First-principles data

As measured, MoN (P63mc) has a bulk modulus of 345 GPa (powder, synchrotron X-ray diffraction in a diamond anvil cell). MoN [Pm-3m] was studied in PBEsol, where its bulk modulus equals 338 GPa.